Within PET-MAD-S 1.6 (machine-learned potential), ordered Sn₀.₅Ge₀.₅Sc₂Te₄ in No. 160 is found to have an average volume per atom of 33.2 Å³/atom.

Mo₃Pt₁₂Al in No. 123 was studied in DFT (r2SCAN) (remark: doubtful), where its average volume per atom equals 15.3 Å³/atom.

Within hybrid DFT (HSE06), Sr₂FeCuO₄ in No. 12 (at 1.5 GPa) is found to have an average volume per atom of 14.9 Å³/atom.

Within DFT (r2SCAN), Hf4AgIn3 in I4/mmm (+3% biaxial strain in the (100) plane) is found to have an average volume per atom of 21.3 Å³/atom.

Within PET-OMAD-S (machine-learned potential), RbAg₃I₆ in No. 65 (at 1.5 GPa) is found to have an average volume per atom of 33.4 Å³/atom.

Within DFT (PBEsol), CuGa2Te4 in C2 is found to have an average volume per atom of 28.0 Å³/atom.

FeCo₆Ga₃ in No. 11 (+1.5% uniaxial strain along [100]) was studied in DFT (r2SCAN), where its average volume per atom equals 11.7 Å³/atom.

quaternary Heusler MnRhCoSn was studied in TPSS, where its average volume per atom equals 14.3 Å³/atom.

Pd₃Se₄ in No. 12 was studied in hybrid DFT (HSE06), where its average volume per atom equals 19.5 Å³/atom.

Sc₄AuCu₂Ga in No. 166 was studied in DFT (r2SCAN), where its average volume per atom equals 18.1 Å³/atom.

Nb₂Rh in No. 69 was studied in DFT (r2SCAN), where its average volume per atom equals 16.5 Å³/atom.

Within PET-MAD-S 1.6 (machine-learned potential), Li₂CuTaS₄ in No. 7 is found to have an average volume per atom of 20.6 Å³/atom.

Experiment gives CuAlS2 (I-42d) a volume of 18.57 Å³/atom (diffraction). copper aluminum sulfide in No. 160 was studied in DFT (r2SCAN), where its average volume per atom equals 16.5 Å³/atom.

Within SevenNet-l3i5 (machine-learned potential), Sc5Bi4Se in Immm is found to have an average volume per atom of 25.7 Å³/atom.

La₄FeAg₂ in No. 12 (at 6 GPa) was studied in hybrid DFT (HSE06) (remark: doubtful: it relaxed to a cell whose proportions differ from the given one's by over 8%), where its average volume per atom equals 24.4 Å³/atom.

NaCd₂GaO₄ in No. 121 was studied in MACE-MPA-0 (machine-learned potential), where its average volume per atom equals 15.3 Å³/atom.

FeIr₂Ga₃ in No. 123 was studied in vdW-DF2, where its average volume per atom equals 14.9 Å³/atom.

Within MACE-MPA-0 (machine-learned potential), SrAuGa₆ in No. 123 is found to have an average volume per atom of 21.1 Å³/atom.

In experiments on unstrained BaZnO2 (P3121), the volume is 17.00 Å³/atom (diffraction). BaZnO2 in P3121 (+2% uniaxial strain along [0001]) was studied in hybrid DFT (HSE06), where its average volume per atom equals 17.0 Å³/atom.

InBiTa₂O₈ in No. 82 was studied in DFT (r2SCAN), where its average volume per atom equals 12.4 Å³/atom.

RuNi4Al5 in P3m1 (at 2 GPa) was studied in DFT (PBEsol), where its average volume per atom equals 12.7 Å³/atom.

Within MACE-MPA-0 (machine-learned potential), NiV₂MoO₆ in No. 146 (remark: not the ground state; doubtful: it relaxed to a cell whose proportions differ from the given one's by over 8%) is found to have an average volume per atom of 11.0 Å³/atom.

Within DFT (PBEsol), Cu2ZnGeTe4 in Aem2 is found to have an average volume per atom of 26.6 Å³/atom.

Mn₂AgSnSe₄ in No. 121 was studied in DFT (PBEsol), where its average volume per atom equals 25.5 Å³/atom.

Mo₄Ru₆CoNi in No. 8 (+1.5% uniaxial strain along [001]) was studied in PET-OMAD-S (machine-learned potential), where its average volume per atom equals 13.6 Å³/atom.

Within DFT (r2SCAN), Ba₄NiBiO₈ in No. 65 is found to have an average volume per atom of 16.0 Å³/atom.

Within DFT (PBEsol), MgLuCu₂ in No. 63 is found to have an average volume per atom of 18.1 Å³/atom.

Within DFT (PBEsol), GaIn2B2P4N in Imm2 is found to have an average volume per atom of 16.0 Å³/atom.

Within r2SCAN+D3(BJ)-ATM, C6H10Cl4N4Sn in P-1 (at 4 GPa) is found to have an average volume per atom of 11.1 Å³/atom.

Within DFT (r2SCAN), Y3Fe2B2N3 in I4/mmm (spins alternating (101) planes) is found to have an average volume per atom of 12.1 Å³/atom.

Zr₆ZnSb₂ in No. 189 (at 3 GPa) was studied in PET-OMat-S (machine-learned potential), where its average volume per atom equals 21.5 Å³/atom.

Within DFT (PBEsol), BaIr₂Ga₅ in No. 71 is found to have an average volume per atom of 19.4 Å³/atom.